Simulation summary

r2SCAN+rVV10 run on rhombohedral CaSiO₆H₆ (R3, rhombohedral) finished: theoretical density = 2.50 g/cm3, formation energy with respect to competing phases = 59 meV/atom, energy of cohesion = 4.54 eV atom⁻¹
r²SCAN run on orthorhombic FeWCeB₆ (Imm2, orthorhombic), spin polarization neglected finished: K0 = 253 GPa
HSE06 run on tetragonal PbBiO₂Br (lead bismuth oxybromide) (P4/mmm, tetragonal) finished: theoretical bandgap energy = 1.7 eV; vs experiment: PbBiO2Br (alloy, I4/mmm): band gap = 2.3 eV (absorption edge in diffuse reflectance at ambient pressure)
PBE run on ThMnSi3 (I4mm) finished: cell volume per atom = 17 Å3/atom
r2SCAN+rVV10 run on rhombohedral Cr₂BaTl₂O₈ (R3̄m, rhombohedral) finished: total magnetic moment per atom = 0.0 μB per atom
r²SCAN run on tetragonal MnTcAs (P4/nmm, tetragonal) finished: formation enthalpy = -0.3 eV atom⁻¹
r²SCAN run on tetragonal Fe₅As₄ (P4mm, tetragonal) finished: total magnetic moment per atom = 0.0 μB per atom
r²SCAN run on monoclinic V₂NaSe₄ (P2₁/m, monoclinic) finished: formation enthalpy = -1.0 eV atom⁻¹
r²SCAN run on cubic ZnCdK₂F₆ (Fm3̄m, cubic) finished: formation energy with respect to competing phases = 10 meV/atom
r2SCAN+rVV10 run on Sr5In3 (I4/mcm) finished: theoretical density = 4.16 g/cm3, formation energy with respect to competing phases = 15 meV/atom, energy of cohesion = 2.65 eV atom⁻¹, N(EF) = 0.73 per eV per atom
r²SCAN run on CsRb2BiF6 (R3) finished: theoretical density = 4.46 g/cm3, formation energy with respect to competing phases = 20 meV/atom, energy of cohesion = 3.79 eV atom⁻¹
r²SCAN run on tetragonal ThLiSi (I4/mmm, tetragonal) finished: maximum local moment m_max = 0.08 Bohr magnetons, saturation magnetisation μ_0M_s = 0.07 T, magnitude of the spin polarization at the Fermi level = 39 %, energy of the lowest non-ferromagnetic order relative to the ferromagnetic state = 19.5 meV per magnetic atom